First-principles data

| crystal | symmetry | case | functional | longitudinal speed of sound in a polycrystal [km/s] | transverse speed of sound in a polycrystal [km/s] | elastic Debye temperature [K] | lab value |
|---|---|---|---|---|---|---|---|
| ZnTe | F-43m | -1.2% biaxial strain in the (001) plane | DFT-PBEsol | 3.865 | 2.039 | 224.6 | unstrained ZnTe (F-43m): longitudinal speed of sound = 3.8 km/s (298 K), Debye temperature = 230 K (calorimetric, low-temperature heat capacity) |
| CaF2-type PtGa2 | - | - | PET-MAD-S 1.6 (machine-learned potential) | 3.386 | 0.926 | 121.0 | - |
| T2-MgAl2C2 | P-3m1 | +1% uniaxial strain along [11-20] | DFT-PBEsol | 9.364 | 5.618 | 821.1 | - |
| Ge5C3 | P-43m | - | DFT-PBE | 6.683 | 4.097 | 547.7 | - |
| GaAs | - | at 8 GPa | PET-OMAD-S (machine-learned potential) | 5.129 | 2.586 | 315.0 | GaAs (F-43m) at ambient pressure: longitudinal speed of sound = 5150 m/s, transverse speed of sound = 3.35 km/s (single crystal, 300 K, piezoelectrically active shear mode); GaAs (cubic, F-43m) at ambient pressure: Debye temperature = 344 K |
| CdTe | - | - | DFT (LDA) | 3.319 | 1.580 | 164.8 | longitudinal speed of sound = 3.08 km/s, transverse speed of sound = 1.7 km/s (zincblende, 300 K), Debye temperature = 160 K (zincblende, calorimetric, low-temperature limit) |
| A15 Ti3Hg | Pm-3n | - | PET-OMAD-S (machine-learned potential) | 5.095 | 2.929 | 378.5 | - |
| YScCu2 | Fm-3m | - | DFT-PBEsol | 4.688 | 2.364 | 299.1 | - |
| AlAs | - | -1.5% uniaxial strain along [110] | DFT-PBEsol | 5.850 | 3.261 | 381.7 | unstrained AlAs (F-43m): longitudinal speed of sound = 5.7 km/s (approximate, derived from GaAs/AlAs superlattice line frequencies with elastic model, along growth axis, Raman folded acoustic phonons); unstrained AlAs (cubic, F-43m): Debye temperature = 417 K (300 K) |
| Ta2VCN2 | Amm2 | - | DFT-PBEsol | 6.875 | 3.892 | 581.2 | - |
| Ca4TeS3 | Pm-3m | - | DFT-PBEsol | 5.612 | 3.330 | 376.3 | - |
| NaCl-type CaS | - | - | DFT-PBEsol | 6.633 | 3.963 | 463.8 | - |
| ordered AlSb0.75P0.25 | P-43m | - | PET-OMAD-S (machine-learned potential) | 4.969 | 2.747 | 304.9 | - |
| C15 LaRh2 | Fd-3m | on the lattice of LaPt2 | PET-MAD-S 1.6 (machine-learned potential) | 3.955 | 1.930 | 237.7 | - |
| Si4Ge3C | P-43m | - | PET-OMAD-S (machine-learned potential) | 6.440 | 3.533 | 448.2 | - |
| L12 ZrIr3 | Pm-3m | - | PET-OMat-S (machine-learned potential) | 5.145 | 2.959 | 390.5 | - |
| La3YN | Pm-3m | - | MACE-MPA-0 (machine-learned potential) | 3.772 | 2.156 | 233.2 | - |
| cubic SrF2 | Fm-3m | - | PET-OMAD-S (machine-learned potential) | 5.267 | 2.848 | 376.4 | longitudinal speed of sound = 5.435 km/s (fluorite), transverse speed of sound = 2.845 km/s (300 K, Hill average of single-crystal elastic constants), Debye temperature = 380 K |
| HfSiC2 | P3m1 | -2.4% uniaxial strain along [1-100] | DFT-PBEsol | 5.852 | 2.786 | 397.6 | - |
| PbF2 | Fm-3m | at 15 GPa | PET-OMAD-S (machine-learned potential) | 4.249 | 1.420 | 196.0 | PbF2 (cubic, Fm-3m) at ambient pressure: Debye temperature = 219 K; PbF2 (fluorite, Fm-3m) at ambient pressure: longitudinal speed of sound = 3.407 km/s (298 K, Hill average of single-crystal elastic constants, resonance), transverse speed of sound = 1.717 km/s (300 K, Hill average of single-crystal elastic constants, ultrasonic pulse) |
| half-Heusler TiNiGe | F-43m | - | PET-OMat-S (machine-learned potential) | 6.170 | 3.457 | 463.2 | - |
| HfScCo4Si4 | Cmmm | - | DFT-PBEsol | 6.747 | 3.816 | 536.0 | - |
| Ir | - | - | SevenNet-l3i5 (machine-learned potential) | 4.859 | 2.365 | 324.0 | longitudinal speed of sound = 5.32 km/s (polycrystal), transverse speed of sound = 3050 m/s (fcc), Debye temperature = 420 K (calorimetric, fit of specific heat) |
| B2 RuAl | Pm-3m | at 12 GPa | PET-OMAD-S (machine-learned potential) | 6.976 | 3.711 | 532.2 | - |
| B2 RuGa | - | - | PET-MAD-S 1.6 (machine-learned potential) | 5.245 | 2.703 | 378.7 | - |
| Ti4FeRe3 | Im-3m | - | DFT-PBEsol | 5.593 | 2.901 | 399.3 | - |
| ZrPtGe | F-43m | -1% biaxial strain in the (111) plane | DFT-PBEsol | 4.950 | 2.515 | 314.8 | - |
| rock-salt PbSe | Fm-3m | - | DFT-PBE | 3.245 | 1.860 | 198.1 | longitudinal speed of sound = 3220 m/s (NaCl type), transverse speed of sound = 1760 m/s, or 1.76 km/s (NaCl type), Debye temperature = 153 K (rock salt, ceramic, calorimetric, low-temperature heat capacity) |
| monteponite (CdO) | - | at 4 GPa | DFT-PBEsol | 5.302 | 2.506 | 359.7 | CdO (cubic, Fm-3m) at ambient pressure: Debye temperature = 415 K |
| rock-salt KBr | Fm-3m | - | DFT-PBEsol | 3.067 | 1.704 | 172.4 | longitudinal speed of sound = 3.051 km/s (rock salt, single crystal, 300 K, Hill average of single-crystal constants, ultrasonic pulse), transverse speed of sound = 1.7 km/s (at 298 K), Debye temperature = 177 K (representative value) |
| rock-salt LaP | Fm-3m | at 8 GPa | PET-OMAD-S (machine-learned potential) | 4.582 | 1.889 | 219.2 | - |
| zinc-blende BP | - | -3% biaxial strain in the (001) plane | DFT-PBEsol | 11.70 | 7.403 | 1090 | unstrained BP (F-43m): Debye temperature = 985 K |